Within r²SCAN, tetragonal Na$_3$CoO$_2$ (P4$_2$/mnm) is found to have a mean Na Bader volume of 9.8 Å3, a mean Co Bader volume of 33.4 Å3 and a mean O Bader volume of 18.7 Å3. Within r2SCAN with spin–orbit coupling, tetragonal CuMnTe$_2$ (P-4m2) is found to have a MAE density of -1.03 MJ/m³ and a MAE of -0.70 meV per magnetic atom. Within r²SCAN, alpha-Li$_2$IrO$_3$ (C2/m) is found to have a site-resolved spin magnetic moment of Ir of 0.00 μ_B. As measured, it has an ordered moment of 0.4 μB (for Ir, 5.9 K, neutron powder diffraction). rhombohedral Mg$_2$InIrO$_6$ (R3) was studied in r²SCAN, where its Curie-Weiss temperature θ$_{CW}$ equals -4.8 K. LaCo4Ge2 (P42/mnm) was studied in r²SCAN, where its magnetic ordering (Curie) temperature equals 370 K, its molecular-field ordering temperature equals 674 K, its Curie-Weiss temperature θ$_{CW}$ equals 674 K and its magnon band width equals 358 meV. Within r2SCAN+rVV10, monoclinic Rb$_3$Ge$_2$H$_4$ (C2/c) is found to have an energy above hull (E$_{hull}$) of 88 meV per atom, a cohesive energy E$_c$ of 2.37 eV atom⁻¹, an electronic DOS g(E$_F$) of 0.05 per eV per atom, a band-structure Sommerfeld coefficient γ$_{band}$ of 0.99 mJ/(mol K²) and a calculated density of 2.61 g/cm3. rhombohedral YCu$_3$S$_3$ (R-3) was studied in GW (G0W0 from r2SCAN), where its computed bandgap energy equals 2.32 eV. When YCu3S3 (trigonal, P-3) is measured, the band gap is 1.78 eV (conductivity). tetragonal EuCoGe$_3$ (I4mm) was studied in r2SCAN+U, where its Curie-Weiss temperature θ$_{CW}$ equals -30 K.